Simulation summary

hexagonal AsLi3 (P6_3/mmc) by HSE -> calculated smallest direct gap 2.523 eV
KLiS, film with its surfaces parallel to the (100) planes, about 13 Å thick, with Na for the outermost K by HISS+SOC -> calculated smallest direct gap 4.079 eV
tetragonal Al3AsSb2 (I-4m2), (100) slab, 4.3 Å film by HISS -> calculated smallest direct gap 2.311 eV
CaSn2Se3 (C2/m), (010) surface, 19.0 Å film by HISS -> calculated smallest direct gap 0.822 eV
orthorhombic IrSSb (Pca2_1) by HSE -> calculated smallest direct gap 2.358 eV
Ag2HgBr4 (I-42m) by HISS -> calculated smallest direct gap 2.811 eV
monoclinic ordered WSe0.5Te1.5 (Cm), 2D slab, 3 layers by HSEsol -> calculated smallest direct gap 1.063 eV
tetragonal ordered Hg0.5Zn0.5Se (I-42d), (110) slab, 8.3 Å film by HSE -> calculated smallest direct gap 1.924 eV
LaVO4 (I41/a), (001) surface, 14.8 Å film by r²SCAN -> calculated smallest direct gap 3.361 eV
monoclinic In2N4ScY (P2_1/m), (010) slab, 8.3 Å film by HISS -> calculated smallest direct gap 1.334 eV
hexagonal Al3As2P (P6_3mc), (10-10) slab, 6.9 Å film by r2SCAN+D3(BJ) -> calculated smallest direct gap 2.227 eV
rhombohedral GeSeSnTe (R3m), (010) slab, 6.3 Å film by HSE -> calculated smallest direct gap 0.872 eV
rhombohedral O3SnZn (R3m) by HSE06+D3(BJ) -> calculated smallest direct gap 0.233 eV; vs experiment: O3SnZn (R-3): optical gap 3.7 eV (at an unstated temperature, by optical absorption)
monoclinic CuScSrTe3 (P2_1/m) by HSEsol -> calculated smallest direct gap 0.910 eV, hole mass (harmonic mean over directions) 0.386 m_e
monoclinic AgInSTe (Cc), (010) slab, 4.3 Å film by GGA-PBEsol -> calculated smallest direct gap 1.836 eV
trigonal Al2AsBP2 (P3m1), (11-20) slab, 3.7 Å film by HSE -> calculated smallest direct gap 2.417 eV
BiScTe3 (R3m), sheet, 1 layer by evGW0@r2SCAN -> calculated smallest direct gap 1.045 eV
cubic Fe2SiTi (Fm-3m) by r²SCAN -> calculated smallest direct gap 0.840 eV; vs experiment: Fe2SiTi (full Heusler L2_1, Fm-3m): band gap 0.4 eV (film, 300 K, optical absorption)
OsAl2 (I4/mmm) by mTASK -> calculated smallest direct gap 1.692 eV
tetragonal Hg3Se4Sn (I-42m), (100) slab, 12.5 Å film by HSE -> calculated smallest direct gap 1.116 eV
monoclinic CaI4Tl2 (C2/m), (100) slab, 19.6 Å film by r²SCAN (remark: doubtful: the cells may differ in a second way, such as a distortion that only some of them made, so their differences needn't come from the stated change) -> calculated smallest direct gap 3.197 eV
trigonal Ca2MgO3 (P-3m1), (11-20) slab, 6.5 Å film by r2SCAN+D3(BJ) -> calculated smallest direct gap 2.860 eV
GaInN3Y, film with its surfaces parallel to the (100) planes, about 11 Å thick (on the ordered crystal's own axes) by HISS -> calculated smallest direct gap 3.117 eV
monoclinic Bi3SbSe6 (P2_1/m) by HSE12s -> calculated smallest direct gap 1.205 eV
orthorhombic STeW (Imm2) by optB88-vdW -> calculated smallest direct gap 1.165 eV
MgHgS2 (Pmc21), (010) surface, 7.0 Å film by HSE -> calculated smallest direct gap 2.706 eV
rhombohedral Cs5CuSb2 (R-3m), (11-20) slab, 9.5 Å film by HSE03 -> calculated smallest direct gap 0.437 eV
tetragonal Al2BaS4 (I422), (100) slab, 15.3 Å film by HSE -> calculated smallest direct gap 4.503 eV; vs experiment: bulk Al2BaS4 (cubic, Pa-3): band gap 4.1 eV
monoclinic O2Ta (P2_1/c), (001) slab, 10.1 Å film by HSE -> calculated smallest direct gap 1.538 eV; vs experiment: O2Ta (P42/mnm): band gap 0.3 eV (film, spectroscopic ellipsometry)
monoclinic BaC2 (C2/c), (010) slab, 4.7 Å film by HSE -> calculated smallest direct gap 3.901 eV
orthorhombic Li2O3Zr (Cmmm), (010) slab, 9.5 Å film by HSE12s -> calculated smallest direct gap 6.142 eV; vs experiment: bulk Li2O3Zr (C2/c): smallest direct gap 5.5 eV (powder, UV-vis diffuse reflectance)
cubic Cs2H6NaSc (Fm-3m), (110) slab, 9.4 Å film by WC -> calculated smallest direct gap 2.510 eV